First-principles data

TlCdRhBr6 in P312, #149, on the lattice of TlCdRhCl6 / PET-MAD-S 1.6 (machine-learned potential) (remark: without LO-TO splitting) / top zone-centre optical mode: 255 cm^-1
Hg3ZnSTe3 in R3m, #160, +2.4% biaxial strain in the (11-20) plane / r2SCAN meta-GGA (remark: without LO-TO splitting) / top zone-centre optical mode: 255 cm^-1
CdZn2STe2 in I-4m2, #119, +3% uniaxial strain along [001], other dimensions held / vdW-DF-C09 (remark: without LO-TO splitting) / top zone-centre optical mode: 267 cm^-1
Au2HgGeS2Te2 in C2, #5, on the lattice of Ag2HgGeS2Te2 / MACE-MPA-0 (machine-learned potential) (remark: without LO-TO splitting) / top zone-centre optical mode: 282 cm^-1
BaIn2 in Imma, #74, -0.75% biaxial strain in the (001) plane / HSE06 hybrid DFT (remark: without LO-TO splitting) / top zone-centre optical mode: 143 cm^-1
VNb2 in I4/mmm / HSE06 hybrid DFT (remark: without LO-TO splitting) / top zone-centre optical mode: 204 cm^-1
CuSnBi in F-43m, #216, at 4.5 GPa / PBEsol+D3(BJ) (remark: without LO-TO splitting) / top zone-centre optical mode: 142 cm^-1
TaVCrRu in P4mm, #99 / MACE-MPA-0 (machine-learned potential) (remark: without LO-TO splitting) / top zone-centre optical mode: 283 cm^-1
Au2CuZn4 in R-3m, #166 / DFT (PBEsol) (remark: without LO-TO splitting) / top zone-centre optical mode: 187 cm^-1
CuIn4AlTe8 in P-42m, #111 / r2SCAN meta-GGA (remark: without LO-TO splitting) / top zone-centre optical mode: 311 cm^-1
Sr2SeH2 in I4/mmm, #139 / r2SCAN meta-GGA (remark: without LO-TO splitting) / top zone-centre optical mode: 959 cm^-1
V2CSn in R-3m / DFT (PBEsol) (remark: without LO-TO splitting) / top zone-centre optical mode: 711 cm^-1
InAlPAs in P3m1, +3% shear strain between [1-100] and [0001] / DFT (PBEsol) (remark: without LO-TO splitting) / top zone-centre optical mode: 422 cm^-1
ScW2Si2 in P4/mbm, #127 / DFT (PBEsol) (remark: without LO-TO splitting) / top zone-centre optical mode: 453 cm^-1
L12 Pt3In in Pm-3m, #221 / DFT-LDA (remark: without LO-TO splitting) / top zone-centre optical mode: 195 cm^-1
IrO2 in P4_2/mnm, #136 / HISS+SOC (remark: without LO-TO splitting) / top zone-centre optical mode: 819 cm^-1; vs measured: highest zone-centre phonon = 752 cm⁻¹ (rutile, A1g, highest of Raman-active modes only, Raman scattering)
Sn3Pt2S8Se2 in P3m1, #156, -1.5% uniaxial strain along [11-20] / PET-OMat-S+D3(BJ) (machine-learned potential) (remark: without LO-TO splitting) / top zone-centre optical mode: 351 cm^-1
chalcopyrite ZnSnN2 / HSE06 hybrid DFT (remark: without LO-TO splitting) / top zone-centre optical mode: 687 cm^-1
HfO2 in C2/m / DFT (PBEsol) (remark: without LO-TO splitting) / top zone-centre optical mode: 834 cm^-1; vs measured: HfO2 (P21/c): highest zone-centre phonon = 773 cm⁻¹ (Raman scattering)
Cu2GeCl6 in R-3, #148 / rVV10 (remark: without LO-TO splitting) / top zone-centre optical mode: 276 cm^-1
SrCaF4 in R-3m / r2SCAN meta-GGA (remark: without LO-TO splitting) / top zone-centre optical mode: 333 cm^-1
Ba2SH2 in P-3m1, #164 / SevenNet-0 (machine-learned potential) (remark: without LO-TO splitting) / top zone-centre optical mode: 743 cm^-1
BaAlGaSe4 in Ama2, #40, +3% uniaxial strain along [001] / r2SCAN meta-GGA (remark: without LO-TO splitting) / top zone-centre optical mode: 382 cm^-1
TiNbC2 in R3m / HSE06 hybrid DFT (remark: without LO-TO splitting) / top zone-centre optical mode: 736 cm^-1